formula & space group & case & method & remark & volume [A^3/atom] & measured \\
\hline
RhFeTi4 & P4/mmm, #123 & - & DFT-r2SCAN & - & 14.7 & - \\
Al3CuNi4 & P4/mmm, #123 & - & DFT-PBEsol & - & 11.5 & - \\
Al3Pt2Co3 & R-3m, #166 & - & MACE-MPA-0 (machine-learned potential) & - & 13.4 & - \\
D03 Fe3Ge & - & +0.5% uniaxial strain along [111] & MACE-MPA-0 (machine-learned potential) & - & 12.0 & unstrained Fe3Ge (P63/mmc): volume 12.21 Å³/atom (diffraction) \\
GaMgCr4 & P4/nmm, #129 & - & PET-OMat-S (machine-learned potential) & not the ground state & 13.5 & - \\
Sn3O4 (tritin tetroxide) & P21/c, #14 & -1.5% biaxial strain in the (100) plane & rev-vdW-DF2 & - & 16.4 & - \\
Al4NiRh3 & P4/mmm, #123 & - & HISS+SOC & - & 12.6 & - \\
ZnMgAu2 & P4/mmm, #123 & - & SevenNet-l3i5 (machine-learned potential) & - & 17.2 & - \\
SnInCu & F-43m, #216 & - & DFT-r2SCAN & - & 21.3 & - \\
V2CoSi2 & P4/mbm, #127 & - & SevenNet-0 (machine-learned potential) & - & 12.6 & - \\
ZnCu2IrSc4 & R-3m, #166 & - & DFT-PBEsol & - & 16.8 & - \\
Sn6InCu & R-3, #148 & - & SG4 & - & 24.9 & - \\
3R-MoSe2 & R3m & +1% uniaxial strain along [0001] & rev-vdW-DF2 & - & 20.7 & - \\
Ni3Ti5 & P4/mmm, #123 & -1.2% biaxial strain in the (001) plane & SevenNet-0 (machine-learned potential) & - & 14.0 & - \\
La2MgTe4 & R-3m, #166 & - & optB88-vdW & - & 35.8 & - \\
CrSc3N & Pm-3m, #221 & - & DFT-r2SCAN & not the ground state & 17.8 & - \\